{"formula": "SrCd2P2", "sg": "P-3m1, No. 164", "xc": "DSH", "calculated smallest direct gap [eV]": 1.375, "expt.": "band gap = 1.29 eV (a direct gap, at 298 K, by photoluminescence, on a powder)"}